Computed values

Crystal; Space group; System; Theory; Atomic volume [Å³ per atom]; experiment
Fe3Co2Pd; P4/mmm; -; PET-OMat-S (machine-learned potential); 12; -
ordered Sr0.5Ba0.5HfO3; P4/mmm; -; DFT (LDA); 14; -
ZrNbO4; P-4m2; -1.5% biaxial strain in the (001) plane; DFT (r2SCAN); 11; -
Co2Cu; I4/mmm; -; DFT (PBEsol); 13; -
Pd5In3; Pbam; +0.5% biaxial strain in the (010) plane; DFT (PBE); 17; unstrained Pd5In3 (Pbam): volume = 16.35 Å³/atom (diffraction)
3R-copper indium oxide; -; -; MACE-MPA-0 (machine-learned potential); 14; volume = 13.60 Å³/atom (diffraction)
ordered Cd0.25Zn0.75S0.25Te0.75; Pm; +2% biaxial strain in the (001) plane; PET-OMat-S (machine-learned potential); 29; -
Li2InPb; Fm-3m; -; PET-OMat-S (machine-learned potential); 21; -